DFT results

Ru2Br3I3 (Amm2) | PBE+D3(BJ) | mean density of states in a window of roughly ±0.2 eV centred on E_F 0.770 states/eV per atom
Zn2BiBr (R3m) | PBEsol+D3(BJ) | mean density of states in a window of roughly ±0.2 eV centred on E_F 0.167 states/eV per atom
Bi2MgPb (P4/mmm) | DFT (LDA) | mean density of states in a window of roughly ±0.2 eV centred on E_F 0.485 states/eV per atom | average v_F 9.767 10⁵ m/s
B2 RuZr (Pm-3m) | vdW-DF-cx | mean density of states in a window of roughly ±0.2 eV centred on E_F 0.301 states/eV per atom | Hill shear modulus 85.60 GPa | E_Hill 224.5 GPa | second-order elastic constant C11 353.8 GPa | second-order elastic constant C12 120.5 GPa | second-order elastic constant C44 69.45 GPa
OsO3 (Pm-3m) | LAK | mean density of states in a window of roughly ±0.2 eV centred on E_F 0.400 states/eV per atom | average v_F 6.774 10⁵ m/s
SeTeZr (P63mc) | PBE+D3(BJ) (remark: doubtful) | mean density of states in a window of roughly ±0.2 eV centred on E_F 0.225 states/eV per atom
Cr3Se4 (C2/m), on the lattice of Ni3Se4 | DFT-r2SCAN | mean density of states in a window of roughly ±0.2 eV centred on E_F 0.312 states/eV per atom | degree of spin polarisation around E_F 76.64 % | maximum local spin moment 2.957 Bohr magnetons
face-centered cubic Ru | DFT-PBEsol | mean density of states in a window of roughly ±0.2 eV centred on E_F 1.052 states/eV per atom | average v_F 6.929 10⁵ m/s | Hill shear modulus 199.9 GPa | E_Hill 502.2 GPa | second-order elastic constant C11 517.6 GPa | second-order elastic constant C12 256.4 GPa; vs experiment: Ru (P63/mmc): shear modulus 172.6 GPa, Young's modulus 412 GPa
CaI2O2Sn (P4mm), at 2 GPa | DFT (LDA) | mean density of states in a window of roughly ±0.2 eV centred on E_F 0.394 states/eV per atom
AgHfSn (P-62m) | DFT-PBEsol | mean density of states in a window of roughly ±0.2 eV centred on E_F 0.765 states/eV per atom | Hill shear modulus 33.70 GPa | E_Hill 92.22 GPa | second-order elastic constant C11 151.5 GPa | second-order elastic constant C12 91.01 GPa | second-order elastic constant C13 108.2 GPa
FeNi2Pt (C2/m) | DFT-PBE | mean density of states in a window of roughly ±0.2 eV centred on E_F 1.272 states/eV per atom | average v_F 2.425 10⁵ m/s | degree of spin polarisation around E_F -71.99 % | maximum local spin moment 2.797 Bohr magnetons
IrAl (Pm-3m), on the lattice of NiAl | DFT-PBE | mean density of states in a window of roughly ±0.2 eV centred on E_F 0.198 states/eV per atom | average v_F 5.591 10⁵ m/s | Hill shear modulus 153.7 GPa | E_Hill 407.8 GPa | second-order elastic constant C11 529.0 GPa | second-order elastic constant C12 324.6 GPa
HfZrV2Si4 (Pmm2), at 2.5 GPa | DFT-r2SCAN | mean density of states in a window of roughly ±0.2 eV centred on E_F 0.429 states/eV per atom
rock-salt AsIn (Fm-3m) | DFT-r2SCAN | mean density of states in a window of roughly ±0.2 eV centred on E_F 0.538 states/eV per atom | average v_F 7.925 10⁵ m/s | Hill shear modulus 32.36 GPa | E_Hill 84.49 GPa | second-order elastic constant C11 148.8 GPa | second-order elastic constant C12 34.19 GPa; vs experiment: AsIn (F-43m): shear modulus 29.5 GPa (isotropic average of measured elastic constants), Young's modulus 74 GPa
Nb2Mo4IrPt (Pm), -1.6% uniaxial strain along [010] | DFT-r2SCAN | mean density of states in a window of roughly ±0.2 eV centred on E_F 1.002 states/eV per atom | energy relative to the unstrained structure 5.693 meV per atom | uniaxial normal stress (compression negative) -7.067 GPa
WReTe4 (P-6m2), at 4.5 GPa | rev-vdW-DF2 | mean density of states in a window of roughly ±0.2 eV centred on E_F 0.622 states/eV per atom
AlMnRuTa (F-43m), -0.5% biaxial strain in the (001) plane | DFT (LDA) | mean density of states in a window of roughly ±0.2 eV centred on E_F 0.886 states/eV per atom | average v_F 2.429 10⁵ m/s | degree of spin polarisation around E_F -52.76 % | maximum local spin moment 0.691 Bohr magnetons | energy relative to the unstrained structure 0.917 meV per atom | mean biaxial stress (tension positive) -1.978 GPa
Co3Cu (I4/mmm) | AM05 | mean density of states in a window of roughly ±0.2 eV centred on E_F 1.333 states/eV per atom | average v_F 2.347 10⁵ m/s | degree of spin polarisation around E_F -76.14 % | maximum local spin moment 1.655 Bohr magnetons
Li3Pb (Fm-3m) | WC | mean density of states in a window of roughly ±0.2 eV centred on E_F 0.327 states/eV per atom | average v_F 8.252 10⁵ m/s
Au2In2Ni3 (Cm) | DFT-PBE | mean density of states in a window of roughly ±0.2 eV centred on E_F 0.600 states/eV per atom
Mo | DFT (LDA) | mean density of states in a window of roughly ±0.2 eV centred on E_F 0.639 states/eV per atom | average v_F 7.704 10⁵ m/s
GeSi3Ti2Zr2 (Pm), +2.4% biaxial strain in the (100) plane | DFT (LDA) | mean density of states in a window of roughly ±0.2 eV centred on E_F 0.349 states/eV per atom | energy relative to the unstrained structure 15.53 meV per atom | mean biaxial stress (tension positive) 6.329 GPa
AgAlTe2 (Amm2) | DFT (LDA) | mean density of states in a window of roughly ±0.2 eV centred on E_F 0.230 states/eV per atom | average v_F 9.452 10⁵ m/s
BiSbSe4Sn (R3m), -2% uniaxial strain along [0001] | revTPSS | mean density of states in a window of roughly ±0.2 eV centred on E_F 0.373 states/eV per atom